DFT results

- ScHfCuZn (space group P4mm): r²SCAN rigidity modulus 43.9 GPa, Young modulus 116 GPa, Poisson ratio 0.32, crystallographic density Dx 8.37 g/cm^3, hydrostatic bulk modulus 105 GPa, universal anisotropy index A^U 1.1
- terlinguaite (Hg2OCl): r²SCAN rigidity modulus 18.3 GPa, Young modulus 49.3 GPa, Poisson ratio 0.35, crystallographic density Dx 9.05 g/cm^3, hydrostatic bulk modulus 53.9 GPa, universal anisotropy index A^U 0.86; vs expt.: density 9.31 g/cm³ (terlinguaite, X-ray)
- Ca3P6O6N8 (space group #147): r²SCAN rigidity modulus 41.1 GPa, Young modulus 108 GPa, Poisson ratio 0.31, crystallographic density Dx 3.24 g/cm^3, hydrostatic bulk modulus 94.4 GPa, universal anisotropy index A^U 2.3
- ZrSe2 (zirconium diselenide) (space group #11): r²SCAN rigidity modulus 31.8 GPa, Young modulus 82.2 GPa, Poisson ratio 0.29, crystallographic density Dx 5.84 g/cm^3, hydrostatic bulk modulus 65.0 GPa, universal anisotropy index A^U 0.95; vs expt.: ZrSe2 (hexagonal, P-3m1): density 5.48 g/cm³
- YHfSb (space group P4/nmm): r²SCAN+rVV10 rigidity modulus 47.7 GPa, Young modulus 122 GPa, Poisson ratio 0.28, crystallographic density Dx 8.71 g/cm^3, hydrostatic bulk modulus 93.9 GPa, universal anisotropy index A^U 0.89
- PrIn2Cl5 (space group #62): r²SCAN+rVV10 rigidity modulus 10.8 GPa, Young modulus 28.3 GPa, Poisson ratio 0.31, crystallographic density Dx 4.10 g/cm^3, hydrostatic bulk modulus 23.3 GPa, universal anisotropy index A^U 0.87
- Bi25GaO39 (space group P1): r²SCAN rigidity modulus 31.0 GPa, Young modulus 76.7 GPa, Poisson ratio 0.24, crystallographic density Dx 9.16 g/cm^3, hydrostatic bulk modulus 48.3 GPa, universal anisotropy index A^U 0.60
- Fe2As3 (space group #167): r²SCAN rigidity modulus 67.9 GPa, Young modulus 167 GPa, Poisson ratio 0.23, crystallographic density Dx 7.03 g/cm^3, hydrostatic bulk modulus 102 GPa, universal anisotropy index A^U 0.57
- Rh2AuSn4 (space group R-3m): r²SCAN rigidity modulus 38.4 GPa, Young modulus 103 GPa, Poisson ratio 0.35, crystallographic density Dx 9.93 g/cm^3, hydrostatic bulk modulus 113 GPa, universal anisotropy index A^U 0.53
- geikielite (MgTiO3) (space group R-3): r²SCAN rigidity modulus 95.1 GPa, Young modulus 242 GPa, Poisson ratio 0.27, crystallographic density Dx 3.90 g/cm^3, hydrostatic bulk modulus 177 GPa, universal anisotropy index A^U 0.24; vs expt.: density 3.896 g/cm³ (geikielite, rhombohedral, X-ray), bulk modulus 161 GPa (single crystal, high-pressure single-crystal X-ray diffraction)
- Ba3Pd2Ga2 (space group #71): r²SCAN rigidity modulus 8.0 GPa, Young modulus 22.2 GPa, Poisson ratio 0.39, crystallographic density Dx 6.04 g/cm^3, hydrostatic bulk modulus 32.3 GPa, universal anisotropy index A^U 2.1
- AgC3O4N (space group #61): r²SCAN rigidity modulus 13.0 GPa, Young modulus 34.9 GPa, Poisson ratio 0.34, crystallographic density Dx 3.63 g/cm^3, hydrostatic bulk modulus 29.8 GPa, universal anisotropy index A^U 2.8